Task: estimate the PBE result for TaNbC(112̄0) (P3m1, trigonal) (thickness t = 6.3 Å).
Answer: mean NN distance 2.115 Å, film thickness t from the outermost nuclear positions 4.576 Å and shortest nearest-neighbor distance 2.078 Å

Task: estimate the MACE-MPA-0 (machine-learned potential) result for In₄Ni (Ccce, orthorhombic) (remark: without LO-TO splitting).
Answer: highest-frequency Γ mode without LO–TO splitting 171 cm-1

Q: What does PBE give for MoNb(010) (Cmmm, orthorhombic) (thickness t = 9.1 Å)?
A: The mean density of states in a window of roughly ±0.2 eV centred on EF is 0.980 states/eV per atom.

Task: estimate the PBEsol result for the (001) surface of rock-salt TiN (Fm-3m) (16.8 Å film).
Answer: specific surface energy 1.46 J/m^2

Q: What does r2SCAN give for Sr_K in Pd₂KO₃ (R3̄m, rhombohedral) (substituted fraction x = 1/8)?
A: The ΔE_sub is -1.85 eV.

Q: What does PET-OMAD-S+D3(BJ) (machine-learned potential) give for Al₄P₂AsSb (Cm, monoclinic)?
A: The incompressibility is 73 GPa.

Q: What does MACE-MPA-0 (machine-learned potential) give for La10Sn6ICl (P-31m)?
A: The atomic volume is 32.1 Å³ per atom.

Task: estimate the r2SCAN result for the (010) surface of In2GaAl3P3As3 (Cm) (12.1 Å film).
Answer: electron affinity (EA) 3.99 eV

Q: What does MACE-MPA-0 (machine-learned potential) give for matlockite-type calcium hydride bromide (remark: doubtful: it includes the strain energy of another functional's geometry)?
A: The ΔHf is -1.45 eV/atom.

Q: What does PBE+D3(BJ) give for I_Se (site 4 of 4) in ZrHfSe₄ (P3̄m1, trigonal) (substituted fraction x = 1/24) (remark: doubtful: the moment doesn't fit the electron count, so bands are partly filled on this k-mesh)?
A: The total spin moment per cell is 0.504 μ_B and the maximum local spin moment is 0.078 μ_B.

Q: What does PBEsol give for ZnMg₃Se₄(112̄0) (R3̄m, rhombohedral) (thickness t = 3.8 Å)?
A: The electron affinity (EA) is 3.55 eV.

Task: estimate the PBEsol result for a (111) film of MnNi3 (about 8 Å thick, with Pt for the outermost Ni).
Answer: workfunction 5.46 eV

Task: estimate the HSE06@PBE result for the (010) face of Al₂O₃ (aluminum(III) oxide) (Pnnm, orthorhombic) (thickness t = 9.7 Å).
Answer: computed band-gap energy 4.91 eV
Measurements on bulk Al2O3 (phase not stated) find a band gap of 8.85 eV (perpendicular orientation).

Q: What does r2SCAN give for PbSnS₂ (P4/mmm, tetragonal)?
A: The incompressibility is 58 GPa.

Task: estimate the HSE06@PBE result for tetragonal germanium(IV) oxide(001) (thickness t = 5.8 Å).
Answer: computed band-gap energy 3.95 eV
As measured, bulk GeO2 (rutile, P42/mnm) has a band gap of 4.6 eV (single crystal, spectroscopic ellipsometry).

Task: estimate the PBE result for a neutral Mo-on-Cu antisite (3-fold site) in Cu2SnMoS6 (R3) (30-atom cell).
Answer: average nearest-neighbor outward relaxation at the defect site -0.176 Å and largest displacement magnitude among host-lattice atoms 1.245 Å

Task: estimate the HSE06@PBE result for a two-dimensional (2D) nanosheet of 1T-SnSSe (5-layer) (remark: doubtful).
Answer: ionisation energy 6.83 eV

Task: estimate the LDA result for the (110) face of AlTaO₄ (aluminum orthotantalate) (C2/m, monoclinic) (thickness t = 10.9 Å).
Answer: electron affinity (EA) 3.64 eV

Q: What does SevenNet-0 (machine-learned potential) give for CuAg₂Co (C2/m, monoclinic)?
A: The ΔHf is 0.33 eV/atom.

Q: What does AM05 give for Mg_Ag (site 3 of 8) in Sn₃Ag₁₂Sb (Pmm2, orthorhombic) (dopant: Mg, 8.33%)?
A: The mean density of states in a window of roughly ±0.4 eV centred on EF is 0.263 states/eV per atom.

Q: What does PET-OMat-S (machine-learned potential) give for V_Ta⁰ in Co₄NbTa (F4̄3m, cubic) (24-site supercell, all Δμ = 0 relative to the elemental phases)?
A: The formation energy is 2.38 eV.

Q: What does PBE give for NiTi2 (Fm-3m) (remark: doubtful: it includes the strain energy of another functional's geometry)?
A: The ΔHf is 0.10 eV/atom.
In the lab, NiTi2 (Fd-3m) shows a formation enthalpy of -83.68 kJ/mol (298 K).

Q: What does PET-OMat-S (machine-learned potential) give for Co2Ni2As3P (Pmm2)?
A: The ω_max(Γ) of the simulation cell is 343.3 cm-1.

Q: What does MS2 give for a two-dimensional (2D) nanosheet of VAsBr (P3m1, trigonal) (1L nanosheet) (remark: doubtful)?
A: The ionisation energy is 4.58 eV.

Task: estimate the PW91 result for Ge_Ga in A15 GaMo₃ (Pm3̄n, cubic) (substituted fraction x = 1/8).
Answer: mean density of states in a window of roughly ±0.4 eV centred on EF 0.459 states/eV per atom

Q: What does HSE06@PBE give for Li2GeO3 (Cmc21)?
A: The computed band-gap energy is 5.57 eV.
Experimentally, it has an optical gap of 6.0 eV.

Task: estimate the PBEsol result for AlGaNAs(112̄0) (P3m1, trigonal) (thickness t = 3.6 Å).
Answer: electron affinity (EA) 3.28 eV

Task: estimate the HSE06 result for GaScB₂N₄ (C2, monoclinic).
Answer: computed band-gap energy 3.49 eV

Task: estimate the PET-OMat-S (machine-learned potential) result for AlY₂InN₄(112̄0) (P3m1, trigonal) (thickness t = 5.4 Å).
Answer: specific surface energy 1.09 J/m^2

Q: What does r2SCAN give for Pt_Ru⁰ in PtRu₂ (Immm, orthorhombic) (27 atoms/cell)?
A: The average nearest-neighbor outward relaxation at the defect site is 0.034 Å and the largest displacement magnitude among host-lattice atoms is 0.048 Å.

Task: estimate the LDA result for PbSi₅C₆(101̄0) (P31m, trigonal) (thickness t = 4.8 Å).
Answer: electron affinity (EA) 5.53 eV

Q: What does PBE+D3(BJ) give for the (001) face of Cu (copper) (thickness t = 7.2 Å)?
A: The mean density of states in a window of roughly ±0.2 eV centred on EF is 0.365 states/eV per atom.